Computed values

[PET-OMat-S (machine-learned potential)] SrCuGe3 (space group I4mm): bulk modulus B = 62 GPa
[RPA@r2SCAN] rhombohedral AuRuF6 (space group R-3) (remark: not the ground state): formation energy per atom = -1.3 eV atom⁻¹
[MACE-MPA-0+D3(BJ) (machine-learned potential)] rhombohedral SrBaSe2O6 (space group R-3): lowest ω_opt(Γ) (< 0 if imaginary) = 64.43 cm^-1
[r2SCAN] MgCdO2 (space group I-42d) (remark: without LO-TO splitting): maximum zone-center phonon frequency (no LO-TO splitting) = 558 cm^-1
[SevenNet-0 (machine-learned potential)] monoclinic Co6VMnSi4 (space group C2/m) (remark: doubtful: it relaxed to a cell whose proportions differ from the given one's by over 8%): bulk modulus B = 248 GPa
[BEEF-vdW] TaCr2 (space group Fd-3m), +1% uniaxial strain along [111]: density of states N(E) averaged over approximately EF ± 0.2 eV = 1.042 states/eV per atom, elastic strain energy = 0.951 meV/atom, σ (uniaxial, tension positive) = 2.344 GPa
[PBE0+SOC] rhombohedral ZnCd2BeTe4 (space group R3m): mean atomic volume = 30 Å³/atom
[PET-OMat-S (machine-learned potential)] tetragonal SnNi6Nb (space group P4/mmm): Voigt–Reuss–Hill shear modulus = 78.87 GPa, polycrystalline Young's modulus (Hill) = 206.7 GPa, C11 = 263.2 GPa, C12 = 143.8 GPa, C13 = 142.2 GPa, C33 = 255.8 GPa
[MACE-MPA-0 (machine-learned potential)] AgSbSe2S (space group Cmc21): mean atomic volume = 25 Å³/atom
[CHGNet 0.3.0 (machine-learned potential)] rhombohedral Mn (space group R-3m), under an applied pressure of 10 GPa: lowest ω_opt(Γ) (< 0 if imaginary) = 66.76 cm^-1
[HSE06+D3(BJ)] In2ZrN2 (space group R-3m): formation energy per atom = -0.6 eV atom⁻¹
[r2SCAN] tetragonal CdZnPt8Co2 (space group I4/mmm): density of states N(E) averaged over approximately EF ± 0.4 eV = 0.661 states/eV per atom, spin polarization near the Fermi level = -31.60 %, Γ-point frequency of the computational cell's topmost phonon branch = 249.1 cm^-1, largest atomic spin magnetic moment = 2.252 μ_B, ΔE_mix vs. P4/mmm CoPt4Zn and P4/mmm CoPt4Cd = 15.19 meV/atom
[LDA] A15 SnV3 (space group Pm-3n): density of states N(E) averaged over approximately EF ± 0.4 eV = 1.421 states/eV per atom
[r2SCAN+D3(BJ)] monoclinic BiPS2I2 (space group Pm): mass density = 4.883 g/cm3, mean nearest-neighbor separation = 2.597 Å, length of lattice vector a = 6.961 Å, lattice constant b = 3.932 Å, unit-cell parameter c = 6.968 Å, β angle of the conventional unit cell = 95.89 deg
[PBEsol] trigonal BiLiH6 (space group P312) (remark: without LO-TO splitting): maximum zone-center phonon frequency (no LO-TO splitting) = 1425 cm^-1
[HISS] orthorhombic VMgO3 (space group Cmcm), under uniaxial strain of -1% in the [001] direction: mean atomic volume = 14 Å³/atom [lab value: unstrained VMgO3 (Cmmm): volume = 13.88 Å³/atom (diffraction)]
[PBEsol] tetragonal Be4CsP3 (space group P4/mmm): mean atomic volume = 17 Å³/atom
[SG4] orthorhombic HfTa2C3 (space group Immm), lattice fixed to that of Ta2TiC3: calculated band gap = 0.0 eV
[r2SCAN] YZrSnC (space group P-3m1), on the lattice of ScZrSnC (remark: doubtful): bulk resistivity at room temperature = 30 uOhm cm
[r2SCAN] orthorhombic TiZrHf2Si2 (space group Fmm2): bulk resistivity at room temperature = 26 uOhm cm
[r2SCAN] trigonal ZnCo2ScGe2 (space group P-3m1): formation energy per atom = -0.4 eV atom⁻¹
[PBEsol] cubic SnTi3 (space group Pm-3n) (remark: doubtful): bulk resistivity at room temperature = 143 uOhm cm
[r2SCAN] hexagonal AlPdLa (space group P-6m2): formation energy per atom = -0.8 eV atom⁻¹
[HISS] tetragonal Zn3AuBa (space group I4mm) (remark: doubtful: it relaxed to a cell whose proportions differ from the given one's by over 8%): lowest ω_opt(Γ) (< 0 if imaginary) = 50.42 cm^-1
[optB88-vdW] tetragonal Al5Rh4Ru (space group P4/mmm), lattice fixed to that of RuCo4Al5: density of states N(E) averaged over approximately EF ± 0.2 eV = 0.202 states/eV per atom
[r2SCAN] rhombohedral SnPb3Se4 (space group R-3m), -3% biaxial strain parallel to (0001): lowest ω_opt(Γ) (< 0 if imaginary) = -29.53 cm^-1
[HSE06] FePdNi (space group I4mm): density of states N(E) averaged over approximately EF ± 0.2 eV = 0.499 states/eV per atom, spin polarization near the Fermi level = -58.11 %, C11 = 58.62 GPa, C12 = 161.2 GPa, C13 = 114.4 GPa, C33 = 197.2 GPa
[BEEF-vdW] tetragonal ZnMoNb2 (space group P4/mmm), -2.25% strain along [110], no Poisson relaxation: calculated band gap = 0.0 eV
[vdW-DF2] Nb6IrPt (space group Pm-3) (remark: doubtful: it includes the strain energy of another functional's geometry): ΔE_mix vs. Pm-3n Nb3Pt and Pm-3n Nb3Ir = -0.148 meV/atom
[r2SCAN] tetragonal CoZr2As4 (space group P-4m2): density of states N(E) averaged over approximately EF ± 0.2 eV = 0.541 states/eV per atom
[r2SCAN+D3(BJ)-ATM] Sc2InAl2N5 (space group C2/m): electron effective mass m* = 0.58 mₑ
[PBEsol] rhombohedral HgPb3STe3 (space group R3m): formation energy per atom = -0.3 eV atom⁻¹